Simulation summary

Formula	Space group	observed	Theory	Mean atomic volume [Å3/atom]
zinc-blende SnGe	-	-	PBE	29.9
MgSnN$_2$	P3m1, trigonal	-	MACE-MPA-0 (machine-learned potential)	14.5
BiBr	C2/m, monoclinic	-	MACE-MPA-0+D3(BJ) (machine-learned potential)	35.6
YScInN3	C2/m	-	PBEsol	12.7
NiMg	Pm-3m, cubic	-	SevenNet-l3i5 (machine-learned potential)	14.0
Hf3Si3N8	Imm2	-	PET-MAD-S 1.6 (machine-learned potential)	11.1
NbWS$_4$	Pm, monoclinic	-	PBE+D3(BJ)	17.8
hawleyite (CdS)	-	volume = 24.81 Å³/atom (diffraction)	PBEsol+D3(BJ)	23.9
NaNCO	R3m, rhombohedral	volume = 13.93 Å³/atom (diffraction)	SevenNet-0 (machine-learned potential)	14.7
PtIr	R-3m, rhombohedral	-	PET-OMAD-S (machine-learned potential)	14.5
CsTlSnF$_6$	P3m1, trigonal	-	PBE	21.6
Zr3Al	Pm-3m	volume = 21.18 Å³/atom (diffraction)	PET-OMAD-S (machine-learned potential)	20.3
H-phase Ti$_2$CS	-	volume = 12.49 Å³/atom (diffraction)	PBEsol	12.1
AlB2N3	I-4m2	-	PBEsol	7.3
ReMoO$_6$	P4/mmm, tetragonal	-	r²SCAN	13.4
ScInGa2O6	R3	-	PBEsol	10.9
MgScGaO$_4$	R3m, rhombohedral	-	MACE-MPA-0 (machine-learned potential)	11.6
LiNbS$_3$	R3c, rhombohedral	-	SevenNet-l3i5 (machine-learned potential)	19.6
Y$_2$ScInN$_4$	I4/mmm, tetragonal	-	PBE	13.6
HfPtSi	Pnma, orthorhombic	volume = 15.91 Å³/atom (diffraction)	PBEsol	15.8
Na4Li2CdBr8	I4/mmm	-	SevenNet-l3i5+D3(BJ) (machine-learned potential)	25.4
KRbZrF$_6$	P-3m1, trigonal	-	PBEsol	16.5
ZnO	F-43m, cubic	ZnO (P63mc): volume = 11.80 Å³/atom (diffraction)	vdW-DF	12.9
ZrN	Immm	ZrN (Fm-3m): volume = 11.99 Å³/atom (diffraction)	PBE	12.1
zinc-blende CdSe	-	CdSe (P63mc): volume = 28.05 Å³/atom (diffraction)	PBE	29.8
roquesite (CuInS$_2$)	-	volume = 21.22 Å³/atom (diffraction)	MACE-MPA-0 (machine-learned potential)	21.9
BaPb$_2$Zn$_3$O$_6$	C2, monoclinic	-	MACE-MPA-0 (machine-learned potential)	16.7
NaNO$_2$	Imm2, orthorhombic	volume = 13.92 Å³/atom (diffraction)	PBE	14.0
WTiC2	P-6m2	-	r²SCAN	12.0
InAl$_3$N$_4$	P3m1, trigonal	-	PET-OMAD-S (machine-learned potential)	11.7
SnGe3	P3m1	-	PBE	27.3
Co$_6$Cu	R-3m, rhombohedral	-	SevenNet-l3i5 (machine-learned potential)	11.1